{"formula": "TlAgI2", "sg": "I4/mcm", "xc": "r²SCAN+rVV10", "magnetic moment per atom [μ_B/atom]": 0.00}
{"formula": "Sr₂Si₃O₈", "sg": "P2₁/c", "xc": "r2SCAN meta-GGA", "self-trapping energy EST of a hole [eV]": 1.37, "depth of the in-gap state of the self-trapped hole [eV]": 2.99, "depth of the self-trapped hole level on O [eV]": 2.99}
{"formula": "Mg6GeO8", "sg": "Cmmm", "case": "(401) surface", "xc": "r2SCAN meta-GGA", "surface energy σ [J m-2]": 1.17}
{"formula": "LaYI2Cl4", "sg": "R32", "xc": "an estimate of Ce³⁺'s light (r²SCAN+U ΔSCF and a learned potential's force constants, scaled to measurement)", "estimated photon energy of 5d → 4f emission from trivalent cerium [eV]": 3.08}
{"formula": "Y₂Zr₅O₁₂S", "sg": "P2₁/m", "xc": "r²SCAN+rVV10", "ΔEf [eV per atom]": -3.71}
{"formula": "indium arsenide (InAs)", "sg": "R3m", "xc": "HSE06+D3", "calculated Eg [eV]": 0.64, "observed": "InAs (phase not stated): band gap = 0.36 eV (typical value)"}
{"formula": "Sr₂LaAlO₅", "sg": "Ima2", "xc": "HSE06 hybrid DFT", "ΔEf [eV per atom]": -3.13}
{"formula": "Al₄Si₄C₇", "sg": "R-3m", "xc": "HSE06 hybrid DFT", "calculated direct band gap [eV]": 2.38}
{"formula": "SnSi₂O₅", "sg": "P2₁/c", "xc": "r2SCAN meta-GGA", "ΔEf [eV per atom]": -2.54}
{"formula": "Ti₄Sb₂S₁₁", "sg": "P3", "xc": "the study of doping limits (r²SCAN+rVV10, against HSE06's band edges)", "n-type Fermi-level pinning position below the conduction band edge [eV]": -0.70}
{"formula": "ZnBeTe₂", "sg": "P-4m2", "case": "(112) slab", "xc": "the study of adsorption in HSE06 (starting from r²SCAN's structures)", "energy of adsorption of CO from the Heyd–Scuseria–Ernzerhof (HSE06) functional [eV]": -0.69}
{"formula": "CsAg₂VSeS₃", "sg": "P1", "xc": "r²SCAN+rVV10", "volume per atom [Å^3/atom]": 26.8}